## Sc3OsC4 (Immm)
DFT (PBEsol) results
remark: the lattice has imaginary phonons at 295 K in one or more functionals
lattice parameter a: 3.3064 angstrom
b-axis lattice constant: 4.4512 angstrom
c-axis lattice parameter: 12.2589 angstrom
measured: a = 3.328, b = 4.48, c = 12.359 Å (powder X-ray diffraction, on the paper's own axes)

## zinc blende Al0.75Sc0.25N with Si on 2.08% of the cation sites and C on 2.08% of the anion sites, stress-free, one quasi-random Al35Sc12SiCN47 cell
DFT (PBEsol) results
remark: not checked against measurements
lattice parameter a: 4.494 angstrom

## KTaO3 (Pm-3m), cubic perovskite structure
DFT (PBEsol) results
lattice parameter a: 3.987 angstrom
measured: a = 3.988 Å (cubic perovskite)

## Mg-W co-doped h-BN-like AlN (25% Mg, 8.33% W of cation sites), constrained to be planar, fully relaxed, single Al32Mg12W4N48 SQS
DFT (LDA) results
remark: not checked against measurements
lattice parameter a: 3.376 angstrom
c-axis lattice parameter: 4.166 angstrom

## polar Pca2₁ phase of ZrO2 with 12.5 cat.% Y and compensating vacancies on 3.12% of O sites, (001) film, 0% biaxial strain, one Zr28Y4O62 SQS
DFT (LDA) results
remark: not checked against measurements; a more distorted form of the stress-free polar phase is lower
lattice parameter a: 5.220 angstrom
unit-cell parameter b: 5.056 angstrom
c-axis lattice parameter: 5.102 angstrom

## polar orthorhombic (Pca21) HfO2 with Y on 12.5% of the cation sites and compensating vacancies on 3.12% of the O sites, (001) film at -2% biaxial strain, one quasi-random Hf28Y4O62 cell
DFT (LDA) results
remark: not checked against measurements
lattice parameter a: 5.084 angstrom
unit-cell parameter b: 4.916 angstrom
c-axis lattice parameter: 5.135 angstrom

## Zn-Sn co-doped h-BN-like AlN (25% Zn, 25% Sn of cation sites), constrained to be planar, fully relaxed, single Al24Zn12Sn12N48 SQS
DFT (LDA) results
remark: not checked against measurements
lattice parameter a: 3.389 angstrom
c-axis lattice parameter: 4.487 angstrom

## Zn-Ge co-doped h-BN-like GaN (12.5% Zn, 12.5% Ge of cation sites), constrained to be planar, fully relaxed, single Ga36Zn6Ge6N48 SQS
DFT (PBEsol) results
remark: not checked against measurements
lattice parameter a: 3.310 angstrom
c-axis lattice parameter: 4.719 angstrom

## Be-Ge codoped zincblende AlN with 8.33% and 8.33% of the cations replaced, respectively, fully relaxed, single Al40Be4Ge4N48 SQS
r²SCAN+rVV10 results
remark: not checked against measurements
lattice parameter a: 4.342 angstrom

## wurtzite Zn0.67Mg0.33O:Na (8.33% of cation sites) with compensating O vacancies (4.17% of O sites), fully relaxed, single Zn28Mg16Na4O46 SQS
DFT (r2SCAN) results
remark: not checked against measurements
lattice parameter a: 3.280 angstrom
c-axis lattice parameter: 5.195 angstrom

## layered hexagonal phase of ZnO with a beryllium cation fraction of 8.33%, constrained to stay flat, in-plane lattice fixed to that of wurtzite (0001) at -2% biaxial strain, one Zn44Be4O48 special quasirandom structure
r²SCAN+rVV10 results
remark: not checked against measurements
lattice parameter a: 3.115 angstrom
c-axis lattice parameter: 5.322 angstrom

## a (111) superlattice of perovskite CaTiO3 and CaHfO3, 2 and 2 cation planes in turn, stress-free, space group Pc, pseudocubic axes a ≤ b ≤ c
r²SCAN+rVV10 results
remark: not checked against measurements
lattice parameter a: 3.887 angstrom
b lattice parameter: 3.900 angstrom
c-axis lattice constant: 3.900 angstrom
formula unit volume V_fu: 59.11 Å^3
average cation–anion–cation bond angle between linked octahedra: 149.8 degrees
maximum deviation of the cell angles from 90°: 1.5 degrees

## rocksalt MgO with 4 Mg replaced by Be in a supercell of 16 formula units, one quasi-random cell, (001) film clamped to the lattice of VN, space group P1, pseudocubic axes a ≤ b
DFT (PBEsol) results
remark: not checked against measurements; the film keeps a shear from its dopants' order
lattice parameter a: 4.062 angstrom
b lattice parameter: 4.068 angstrom
c-axis lattice constant: 4.273 angstrom

## Ca-Hf co-doped h-BN-like AlN (8.33% Ca, 8.33% Hf of cation sites), constrained to be planar, in-plane lattice fixed to that of wurtzite (0001) at -2% biaxial strain, one Al40Ca4Hf4N48 special quasirandom structure
DFT (r2SCAN) results
remark: not checked against measurements
lattice parameter a: 3.143 angstrom
c-axis lattice parameter: 4.743 angstrom

## Zn-Hf co-doped h-BN-like Al0.67Sc0.33N (8.33% Zn, 8.33% Hf of cation sites), constrained to be planar, fully relaxed, single Al24Sc16Hf4Zn4N48 SQS
DFT (LDA) results
remark: not checked against measurements
lattice parameter a: 3.451 angstrom
c-axis lattice parameter: 4.318 angstrom

## oxygen-deficient Y-doped rutile TiO2 (2 Ti-site Y and 1 O vacancy in 8 f.u.), (110) film commensurately strained to a RuO2 substrate, minimum-energy configuration among those examined, Cm symmetry, ideal rutile axes ordered a ≤ b
r²SCAN+rVV10 results
remark: not checked against measurements; the rutile cell may be better seen as another phase, as it has trigonal-prismatic sites; the rutile cell is partly reconstructed; for one orientation of the dopants; the film keeps a shear from its dopants' order
lattice parameter a: 4.610 angstrom
b lattice parameter: 4.873 angstrom
c-axis lattice constant: 3.112 angstrom